Computed values

trigonal Nb$_3$RuN$_4$ in No. 156
functional: DFT-PBEsol
density of states N(E) averaged over approximately E$_F$ ± 0.2 eV: 0.429 states/eV per atom

orthorhombic ZrTiSi$_2$ in No. 31
functional: DFT-r2SCAN
density of states N(E) averaged over approximately E$_F$ ± 0.2 eV: 0.268 states/eV per atom

Hf2Zr3N5 in C2/m, +4.5% shear strain between [001] and [010]
functional: DFT-PBE
density of states N(E) averaged over approximately E$_F$ ± 0.2 eV: 0.317 states/eV per atom

CaSrNb2O6 in P4/mmm
functional: DFT-PBEsol
density of states N(E) averaged over approximately E$_F$ ± 0.2 eV: 0.239 states/eV per atom

orthorhombic CoNiSn$_2$ in No. 58
functional: DFT (LDA)
density of states N(E) averaged over approximately E$_F$ ± 0.2 eV: 0.585 states/eV per atom

tetragonal MoH in No. 131
functional: rev-vdW-DF2
density of states N(E) averaged over approximately E$_F$ ± 0.2 eV: 0.572 states/eV per atom
mean Fermi speed: 4.913 10⁵ m/s

rhombohedral Zr$_3$NbC$_4$ in No. 166, -2% (0001) biaxial strain
functional: revTPSS
density of states N(E) averaged over approximately E$_F$ ± 0.2 eV: 0.266 states/eV per atom

beta-tin Ge in No. 141
functional: GFN1-xTB (tight binding)
density of states N(E) averaged over approximately E$_F$ ± 0.2 eV: 0.407 states/eV per atom
mean Fermi speed: 12.68 10⁵ m/s
relative energy ΔE vs. the lonsdaleite-type polymorph: 451.8 meV per atom

tetragonal ScCoBC in No. 99
functional: PW91
density of states N(E) averaged over approximately E$_F$ ± 0.2 eV: 0.567 states/eV per atom

rhombohedral Lu$_2$FeAl$_3$ in No. 166
functional: LDA (VWN)
density of states N(E) averaged over approximately E$_F$ ± 0.2 eV: 0.843 states/eV per atom
spin polarization P close to the Fermi level: -22.91 %
largest local spin magnetic moment μ$_{spin}$: 1.814 μB

cubic VGe$_3$ in No. 223, ε_[111] = +1.5%, uniaxial
functional: DFT-PBEsol
density of states N(E) averaged over approximately E$_F$ ± 0.2 eV: 0.556 states/eV per atom
largest local spin magnetic moment μ$_{spin}$: 1.299 μB
strain energy per atom: -0.194 meV per atom
uniaxial stress (+ tensile, − compressive): -0.086 GPa

tetragonal Nd$_2$BiO$_2$ in No. 139, +1% (001) biaxial strain
functional: DFT-PBEsol
density of states N(E) averaged over approximately E$_F$ ± 0.2 eV: 2.201 states/eV per atom
spin polarization P close to the Fermi level: 93.24 %
largest local spin magnetic moment μ$_{spin}$: 2.897 μB
strain energy per atom: 1.473 meV per atom
average in-plane stress (tensile positive): 1.334 GPa

SiC in P-6m2
functional: r2SCAN+D4
density of states N(E) averaged over approximately E$_F$ ± 0.2 eV: 0.262 states/eV per atom
mean Fermi speed: 11.36 10⁵ m/s
total-energy difference E − E_P3m1: 1469 meV per atom

V3Ge in Pm-3n, on the lattice of V3Sn
functional: DFT-PBE
density of states N(E) averaged over approximately E$_F$ ± 0.2 eV: 1.540 states/eV per atom

rhombohedral YAuO$_3$ in No. 155
functional: AM05
density of states N(E) averaged over approximately E$_F$ ± 0.2 eV: 0.839 states/eV per atom

L10 PtFe in P4/mmm
functional: AM05
density of states N(E) averaged over approximately E$_F$ ± 0.2 eV: 0.651 states/eV per atom
mean Fermi speed: 5.126 10⁵ m/s
spin polarization P close to the Fermi level: -35.74 %
largest local spin magnetic moment μ$_{spin}$: 2.828 μB
expt.: ordered moment = 2.8 μB (for Fe, by neutron diffraction, on a bulk sample)

orthorhombic CoVAs$_2$ in No. 31
functional: DFT-PBE
density of states N(E) averaged over approximately E$_F$ ± 0.2 eV: 0.548 states/eV per atom
spin polarization P close to the Fermi level: -4.82 %
largest local spin magnetic moment μ$_{spin}$: 0.954 μB

monoclinic Co$_2$PdFe in No. 11
functional: DFT-r2SCAN
density of states N(E) averaged over approximately E$_F$ ± 0.2 eV: 0.810 states/eV per atom
spin polarization P close to the Fermi level: -68.55 %
largest local spin magnetic moment μ$_{spin}$: 2.935 μB

Ti2GaSeS2 in C2
functional: DFT-PBE
density of states N(E) averaged over approximately E$_F$ ± 0.2 eV: 0.651 states/eV per atom

tetragonal Pt$_3$Ni$_3$GeSi$_2$ in No. 119
functional: DFT-r2SCAN
density of states N(E) averaged over approximately E$_F$ ± 0.2 eV: 0.297 states/eV per atom

hexagonal CuPt in No. 187, at the lattice parameters of NiPt
functional: DFT-r2SCAN
remark: doubtful
density of states N(E) averaged over approximately E$_F$ ± 0.2 eV: 0.378 states/eV per atom

Ti2HfCN2 in P3m1, -4.5% biaxial strain in the (11-20) plane
functional: DFT-r2SCAN
density of states N(E) averaged over approximately E$_F$ ± 0.2 eV: 0.301 states/eV per atom

rhombohedral NiZnSe$_2$ in No. 166, -2.4% (0001) biaxial strain, out-of-plane dimension fixed
functional: DFT-r2SCAN
density of states N(E) averaged over approximately E$_F$ ± 0.2 eV: 0.596 states/eV per atom
mean Fermi speed: 5.119 10⁵ m/s
strain energy per atom: 14.11 meV per atom
average in-plane stress (tensile positive): -5.926 GPa

cubic V$_2$MoRu in No. 225, under 4.5 GPa pressure
functional: SCAN
density of states N(E) averaged over approximately E$_F$ ± 0.2 eV: 0.392 states/eV per atom